DFT results

PBEsol run on Rb2ZnSnTe4 (I-42m, #121) finished: volume = 34.0 Å³ per atom
WC run on CrAlF6 (P4/mmm, #123), parallel spin alignment finished: net magnetic moment = 0.38 μB per atom
PBEsol run on MgScRhPt (F-43m) finished: elastic constant C44 = 75.56 GPa, Poisson's ratio (Hill average) = 0.373, longitudinal speed of sound in a polycrystal = 4.527 km/s, transverse speed of sound in a polycrystal = 2.037 km/s, elastic Debye temperature = 273.0 K
BLYP run on Sc2YAlN4 (Cmm2) finished: computed band gap = 0.51 eV
MACE-MPA-0 (machine-learned potential) run on Ca2YO3 (P-3m1, #164) finished: formation energy = -3.02 eV per atom
SevenNet-0+D3(BJ) (machine-learned potential) run on LaSc3O6 (Imm2, #44), +1% equibiaxial strain in (010), other strain components zero finished: energy relative to the unstrained cell = 3.187 meV/atom, mean in-plane stress, positive in tension = 3.990 GPa
mBJ run on RbAgC2 (P42/mmc), on the lattice of CsAgC2 finished: mean electron effective mass = 0.57 electron masses
SevenNet-l3i5 (machine-learned potential) run on BaAl2Si2O8 (P-3) finished: volume = 15.1 Å³ per atom [experimental value: BaAl2Si2O8 (P21/c): volume 14.31 Å³/atom (diffraction)]
r2SCAN run on MoCoGe (Pnma, #62), at p = 4 GPa finished: longest distance from Mo to its first shell of neighbours = 2.846 Å, change in volume = -1.653 %
r2SCAN run on Hg4P6N12S (I-43m) finished: volume = 13.5 Å³ per atom
PBEsol run on BaPbNCl (Pmm2) finished: density of states within about 0.2 eV of the Fermi level = 0.270 states/eV per atom, mean Fermi velocity = 4.000 10⁵ m/s
PBEsol run on Ca2BiI (P3m1, #156) (remark: doubtful) finished: hole mass (harmonic mean over directions) = 0.686 m_e
r2SCAN run on ordered Al0.5Ga0.5Sb0.75As0.25 (P3m1, #156) finished: onset of strong absorption (10 per μm) = 2.187 eV, reflectance at 589 nm = 37.72 %, refractive index at 589 nm = 4.148, extinction coefficient at 589 nm = 0.372, refractive index at 193 nm = 0.993, extinction coefficient at 193 nm = 2.446
PBEsol run on ordered Al2Se2Te0.5S0.5 (Pmm2, #25), (100) biaxial strain, ε = -3% finished: hole mass (harmonic mean over directions) = 0.496 m_e, energy relative to the unstrained cell = 9.987 meV/atom, mean in-plane stress, positive in tension = -1.969 GPa
SevenNet-0 (machine-learned potential) run on LaPtAu2 (C2/c, #15), at p = 3 GPa finished: volume = 21.4 Å³ per atom
r2SCAN run on Hf2ZrGeO8 (C2/m, #12) finished: formation energy = -3.30 eV per atom
r2SCAN run on In7N3P3As (Imm2, #44) finished: formation energy = -0.13 eV per atom
r²SCAN+D3(BJ)-ATM run on ZrTa3Pt2Ge4 (P1), P1 order with 44% unlike pairs (remark: doubtful: it includes the strain energy of another functional's geometry) finished: energy relative to the Cm order = -2.986 meV/atom
MACE-MPA-0 (machine-learned potential) run on palmierite-type Sr3V2O8 finished: volume = 14.7 Å³ per atom [experimental value: volume 14.10 Å³/atom (diffraction)]
HSE06 run on Ta2Rh2In (I4/mmm) finished: computed band gap = 0.00 eV
PET-OMat-S (machine-learned potential) run on BaZrO3 (I4/mcm, #140) (remark: doubtful) finished: volume = 15.2 Å³ per atom [experimental value: BaZrO3 (Pm-3m): volume 14.73 Å³/atom (diffraction)]
HSE06 run on Ag3InSnBi (R3) (remark: doubtful) finished: density of states within about 0.2 eV of the Fermi level = 0.285 states/eV per atom
r2SCAN run on WN (Pnma, #62) finished: density of states within about 0.2 eV of the Fermi level = 0.366 states/eV per atom, shear modulus (Hill average) = 222.5 GPa, Young's modulus (Hill average) = 556.6 GPa, Poisson's ratio (Hill average) = 0.251, longitudinal speed of sound in a polycrystal = 6.435 km/s, transverse speed of sound in a polycrystal = 3.711 km/s [experimental value: WN (phase not stated): Young's modulus 390 GPa (single crystal)]
PBEsol run on IrRuO3 (Pm-3m) (remark: doubtful: two programs disagree under PBEsol) finished: net magnetic moment = 0.33 μB per atom
HSE06 run on InAl3As2P2 (P3m1), -1.5% uniaxial strain along [11-20], other dimensions held finished: mean electron effective mass = 0.35 electron masses
PET-OMat-S (machine-learned potential) run on ZrPd8 (I4/mmm, #139) finished: volume = 15.8 Å³ per atom
r²SCAN+SOC run on Zr4AuIn3 (P4/mmm, #123) finished: formation energy = -0.48 eV per atom
r2SCAN run on Mg3CdZn2Se6 (Cm, #8) finished: volume = 25.4 Å³ per atom
LDA run on Ge3S2Te4 (P3m1, #156), at p = 4 GPa finished: density of states within about 0.2 eV of the Fermi level = 0.591 states/eV per atom
PBEsol run on Ca7In3O2 (Cmmm, #65) finished: density of states within about 0.4 eV of the Fermi level = 0.351 states/eV per atom
PBEsol run on tetragonal WB, (110) biaxial strain, ε = +0.5% finished: volume = 10.4 Å³ per atom [experimental value: unstrained WB (I41/amd): volume 10.27 Å³/atom (diffraction)]
r²SCAN+rVV10 run on Mo2WSe6 (C2/m, #12) finished: formation energy = -0.48 eV per atom